First-principles data

| crystal | symmetry | system | theory | remark | result | measured |
|---|---|---|---|---|---|---|
| sodium strontium indium phosphide NaSrIn3P4 | #215 | - | DFT-PBE | doubtful: the gap is so narrow that the bands may be inverted | me* 0.05 mₑ | - |
| CdMgS2 | P3m1 | - | PBE0@PBE | - | theoretical minimum direct band gap 3.561 eV | - |
| lead ruthenium selenide PbRuSe4 | #65 | - | MACE-MPA-0 (machine-learned potential) | - | formation energy -0.04 eV per atom | - |
| NiAl5 | R-3c | - | MACE-MPA-0 (machine-learned potential) | - | single-crystal elastic constant C44 16.40 GPa | - |
| intermetallic Fe3Sn | #225 | - | rSCAN | - | atomic volume 13.7 Å³/atom | Fe3Sn (P63/mmc): volume 13.98 Å³/atom (diffraction) |
| wurtzite AlN | P63mc | - | PBEsol+D3(BJ) | without LO-TO splitting | highest Γ-point phonon frequency 730 cm⁻¹ | AlN (F-43m): highest zone-centre phonon 646 cm⁻¹ (film, infrared spectroscopic ellipsometry) |
| PbSi5C6 | #157 | - | PET-OMat-S (machine-learned potential) | - | atomic volume 11.6 Å³/atom | - |
| Mo2STe3 | Imm2 | +1% biaxial strain in the (010) plane, other dimensions held | DFT-HSE06 | - | theoretical minimum direct band gap 0.866 eV | - |